Computed values

PBEsol predicts that AlNb3 (R-3m) (on the lattice of AlMo3) has an average nearest-neighbour interatomic distance of 2.695 Å and a mean bond length between the Nb site and its 8 nearest neighbours of 2.697 Å.
PBE gives CrFeCuIn (P4mm) (remark: not the ground state; doubtful: it includes the strain energy of another functional's geometry) an enthalpy of formation of 0.41 eV/atom.
PBE predicts that K$_2$BiNbO$_6$ (Fm-3m) has an enthalpy of formation of -1.82 eV/atom.
LDA predicts that MnFePtPd (Cmmm) has a calculated E$_{gap}$ of 0.00 eV.
WC predicts that Si$_2$SnGe (P-4m2) has an enthalpy of formation of 0.11 eV/atom.
PBEsol+D3(BJ) gives Bi2O2Se (I4/mmm) a lowest optical phonon frequency at Γ (imaginary shown as negative) of 77.47 cm-1.
PBEsol gives CdSiPSb (R3m) an average volume per atom of 25.2 Å3/atom.
PBEsol predicts that CaCo2As2 (I4/mmm) has an average DOS within approximately ±0.2 eV of the Fermi level of 0.579 states/eV per atom, a near-E$_F$ spin polarization of 23.31 % and a max. atomic spin moment m$_s$ of 0.625 μ_B. Experiment gives CaCo2As2 (I4/mmm) an ordered moment of 0.37 μB (for Co, 10 K, saturation magnetisation).
PBE gives Ni2VSb (Fm-3m) an average DOS within approximately ±0.2 eV of the Fermi level of 1.066 states/eV per atom, a mean Fermi velocity ⟨v$_F$⟩ of 2.027 10⁵ m/s, a near-E$_F$ spin polarization of 57.67 % and a max. atomic spin moment m$_s$ of 1.432 μ_B.
PBEsol gives ScGa$_2$Al$_2$N$_5$ (R3m) a hole conductivity effective mass (directional harmonic mean) of 0.698 m₀.
SevenNet-0+D3(BJ) (machine-learned potential) predicts that WSeTe (P6$_3$mc) (-1.5% isotropic strain within the (0001) plane) has an average volume per atom of 22.1 Å3/atom.
r2SCAN gives MoGaAs (I4mm) (-0.8% biaxial strain in the (110) plane) an average DOS within approximately ±0.2 eV of the Fermi level of 0.158 states/eV per atom and a mean Fermi velocity ⟨v$_F$⟩ of 3.666 10⁵ m/s.
PBEsol gives LiGa$_2$ (P6/mmm) a K$_0$ of 50 GPa.
PET-MAD-S 1.6 (machine-learned potential) predicts that lead zirconium oxide (P4mm) (-0.75% isotropic strain within the (001) plane) has an average volume per atom of 14.5 Å3/atom. In the lab, unstrained PbZrO3 (Pbam) shows a volume of 14.27 Å³/atom (100 K, diffraction).
SCAN predicts that an ultrathin sheet of Bi$_2$SeTe$_2$ (remark: doubtful) has an ionisation energy of 6.07 eV.
r2SCAN gives GeSi$_2$C$_2$Sn (Imm2) (at a pressure of 9 GPa) a maximum distance from C to its first-shell neighbors of 1.979 Å and a volume strain ε$_V$ of -5.956 %.
LAK gives In$_3$PAs$_2$ (I-4m2) a hole conductivity effective mass (directional harmonic mean) of 0.104 m₀.
PBEsol gives V$_2$CO (R-3m) (-4.5% isotropic strain within the (0001) plane) a lattice parameter along the a axis of 2.793 Å, a unit cell dimension c of 15.14 Å, a density ρ of 6.323 g/cc, an average nearest-neighbour interatomic distance of 1.998 Å, a min. O–1NN distance of 2.162 Å and a maximum distance from O to its first-shell neighbors of 2.162 Å.
rigid-ion Morse (force field) gives Cu2O (Pn-3m) (-1.5% uniaxial strain along [111]) (remark: without LO-TO splitting) a top zone-centre optical mode of 713 cm-1. Measurements on unstrained Cu2O (cuprite, Pn-3m) find a highest zone-centre phonon of 605 cm⁻¹ (single crystal, infrared reflectance with Kramers-Kronig transformation).
MACE-MPA-0 (machine-learned potential) gives paramelaconite (Cu$_4$O$_3$) (+1.2% isotropic strain within the (001) plane) an average volume per atom of 12.5 Å3/atom. As measured, unstrained Cu4O3 (I41/amd) has a volume of 12.09 Å³/atom (diffraction).
PBEsol predicts that orthorhombic nickel monosilicide (Pnma) (+1% isotropic strain within the (001) plane) has an average DOS within approximately ±0.2 eV of the Fermi level of 0.245 states/eV per atom, a strain energy of 2.557 meV/atom and an avg. in-plane stress (+ = tension) of 3.186 GPa.
PBEsol gives Nb$_3$Te$_4$ (P6$_3$/m) a stiffness matrix element C33 of 139.3 GPa, a stiffness matrix element C44 of 61.73 GPa, a ν (Hill average) of 0.238, a polycrystalline longitudinal sound velocity of 4.145 km/s, a polycrystalline shear wave velocity of 2.430 km/s and a θ$_D$ from elastic constants of 273.4 K.
HSE06@PBE gives germanium(IV) bromide (P-43m) a calculated minimum vertical band gap of 3.569 eV.
LDA predicts that lanthanum(III) oxide (P6/mmm) (-1% isotropic strain within the (0001) plane) has a calculated E$_{gap}$ of 1.26 eV. Measurements on unstrained La2O3 (P-3m1) find a band gap of 5.5 eV (optical edge).